{"formula": "monoclinic Sc3Se2Te2", "sg": "C2/m, #12", "xc": "r²SCAN", "average volume per atom [Å3/atom]": 25.7}
{"formula": "monoclinic Ge11N16Ti", "sg": "Pm, #6", "xc": "r2SCANh", "average volume per atom [Å3/atom]": 12.4}
{"formula": "tetragonal Cu16Cd7CrO32 (copper cadmium chromium oxide)", "sg": "I-4, #82", "xc": "r2SCAN+U", "average volume per atom [Å3/atom]": 10.5}
{"formula": "orthorhombic HeSi12Ti6", "sg": "C222, #21", "case": "without spin polarization", "xc": "r²SCAN", "average volume per atom [Å3/atom]": 13.8}
{"formula": "orthorhombic U-Ir compound UIr", "sg": "Cmcm, #63", "xc": "r²SCAN", "average volume per atom [Å3/atom]": 21.2, "lab value": "UIr (P21): volume 20.57 Å³/atom (diffraction)"}
{"formula": "wilkmanite (Ni3Se4)", "sg": "C2/m", "xc": "r2SCAN+rVV10", "average volume per atom [Å3/atom]": 16.7, "lab value": "volume 16.79 Å³/atom (diffraction)"}
{"formula": "β-gallium(III) selenide", "xc": "rev-vdW-DF2", "average volume per atom [Å3/atom]": 25.1, "lab value": "volume 24.56 Å³/atom (diffraction)"}
{"formula": "chalcopyrite cadmium germanium phosphide", "xc": "r²SCAN", "average volume per atom [Å3/atom]": 22.4, "lab value": "volume 22.15 Å³/atom (diffraction)"}
{"formula": "Zn2NBr", "sg": "Pnma", "xc": "r2SCAN+rVV10", "average volume per atom [Å3/atom]": 17.8}
{"formula": "tetragonal CaCoGeH", "sg": "P4/nmm, #129", "xc": "r²SCAN", "average volume per atom [Å3/atom]": 15.0}
{"formula": "rhombohedral Ba2Fe2O7 (barium iron oxide)", "sg": "R3m, #160", "xc": "r²SCAN", "average volume per atom [Å3/atom]": 15.9}
{"formula": "triclinic Ag16O32Si7SnZn8", "sg": "P1, #1", "xc": "r²SCAN", "average volume per atom [Å3/atom]": 13.2}
{"formula": "tetragonal MgZr3N4 (magnesium zirconium nitride)", "sg": "I4/mmm, #139", "xc": "r²SCAN", "average volume per atom [Å3/atom]": 11.7}
{"formula": "orthorhombic TaPdTe5 (tantalum palladium telluride)", "sg": "Cmcm, #63", "xc": "r2SCAN+rVV10", "average volume per atom [Å3/atom]": 28.1}
{"formula": "Th4Ge3N2", "sg": "C2/m", "xc": "r2SCAN+rVV10", "average volume per atom [Å3/atom]": 23.7}
{"formula": "rhombohedral Cs2GeO12Te3", "sg": "R-3m, #166", "xc": "r²SCAN", "average volume per atom [Å3/atom]": 14.2}